Simulation summary

Task: estimate the DFT (LDA) result for NbAg2 (space group P6/mmm) (on the lattice of NbCu2).
Answer: density of states N(E) averaged over approximately E_F ± 0.2 eV 0.248 states/eV per atom and average v_F 7.402 10⁵ m/s

Task: estimate the BEEF-vdW result for NdNiAl2 (space group Cmcm) (+2% uniaxial strain along [001]).
Answer: density of states N(E) averaged over approximately E_F ± 0.2 eV 1.113 states/eV per atom, degree of spin polarisation around E_F 51.02 % and maximum local spin moment 3.227 Bohr magnetons

Q: What does optB88-vdW give for Pt2In (space group P6_3/mmc) (on the lattice of Ni2In)?
A: The density of states N(E) averaged over approximately E_F ± 0.2 eV is 0.255 states/eV per atom.

Q: What does SCAN give for Ca2PdCuP2 (space group P-6m2)?
A: The density of states N(E) averaged over approximately E_F ± 0.2 eV is 0.209 states/eV per atom.

Q: What does WC give for Heusler TiCo2Sn?
A: The density of states N(E) averaged over approximately E_F ± 0.2 eV is 0.363 states/eV per atom, the average v_F is 2.977 10⁵ m/s, the degree of spin polarisation around E_F is 49.91 % and the maximum local spin moment is 0.999 Bohr magnetons.
As measured, it has an ordered moment of 1.03 μB (for Co, Moment per Co).

Q: What does rev-vdW-DF2 give for VMoS2Se2 (space group R3m) (-0.8% biaxial strain in the (0001) plane)?
A: The density of states N(E) averaged over approximately E_F ± 0.2 eV is 0.287 states/eV per atom, the degree of spin polarisation around E_F is -35.28 %, the maximum local spin moment is 0.719 Bohr magnetons, the total energy per atom referenced to zero strain is 1.659 meV/atom and the average in-plane stress (σ_xx + σ_yy)/2 (tensile > 0) is -1.740 GPa.

Q: What does DFT (LDA) give for HfTiSSe2Te (space group Pm) (+2.25% shear strain between [001] and [010]) (remark: doubtful: the cells may differ in a second way, such as a distortion that only some of them made, so their differences needn't come from the stated change)?
A: The density of states N(E) averaged over approximately E_F ± 0.2 eV is 0.187 states/eV per atom.

Q: What does DFT-PBEsol give for PdCu4 (space group C2/m)?
A: The density of states N(E) averaged over approximately E_F ± 0.2 eV is 0.325 states/eV per atom.